GGA-PBE gives trigonal titanium dioxide [P3_221, no. 154] an ε(0) of 8.5. Experiment gives TiO2 (phase not stated) a static permittivity of 100 (same at 1 MHz).
r²SCAN gives tetragonal Sr2LaTaO6 [P4/mmm, no. 123] a density of 6.075 g/cc, an average nearest-neighbor distance of 2.247 Å, an a of 4.321 Å, a length of lattice vector c of 8.655 Å and a La-site bond length averaged over the 6 nearest neighbours of 2.250 Å.
HSE predicts that tetragonal Ca2PbP2 [P-4m2, no. 115] has a calculated band gap Eg of 0.50 eV.
r2SCAN+rVV10 gives tetragonal ordered Mo0.5W0.5 [P4/mmm, no. 123] a ΔHf of 0.40 eV per atom.
r²SCAN gives a freestanding sheet of MoSSe a softest optical mode frequency at q = 0 (negative if unstable) of 139.8 cm^-1.
GGA-PBEsol predicts that HfSn3O8 [P-42m] (at 6 GPa) has an atomic volume of 10.9 Å3/atom.
GGA-PBEsol predicts that monoclinic FePt3Ni2 [P2/m, no. 10] has a calculated band gap Eg of 0.00 eV.
GGA-PBEsol predicts that orthorhombic MnFe2Ni5 [C222, no. 21] (biaxially strained by +2% in the (001) plane) has a net spin moment of 1.46 μB per atom.
GGA-PBE predicts that orthorhombic tridymite (SiO2) [C2221] (+1.6% uniaxial strain along [100]) has an atomic volume of 16.0 Å3/atom. Experimentally, unstrained SiO2 (C2221) has a volume of 15.08 Å³/atom (diffraction).
GGA-PBEsol predicts that orthorhombic MnFePtCo5 [Pmmm, no. 47] has a DOS within ~0.2 eV of EF of 1.250 states/eV per atom, a spin polarization near EF of -40.87 % and a largest local magnetic moment (spin contribution) of 3.022 Bohr magnetons.
HSE gives a freestanding sheet of tin monoxide (both in-plane lattice constants changed by +1%) a calculated band gap Eg of 3.22 eV.
DFT-LDA gives WMoN2 [P63/mmc] a DOS within ~0.2 eV of EF of 0.359 states/eV per atom, a Voigt–Reuss–Hill shear modulus of 232.6 GPa, an aggregate Young's modulus Y (VRH) of 588.6 GPa, an elastic tensor component C11 of 683.4 GPa, an elastic tensor component C12 of 268.0 GPa and an elastic tensor component C13 of 253.5 GPa.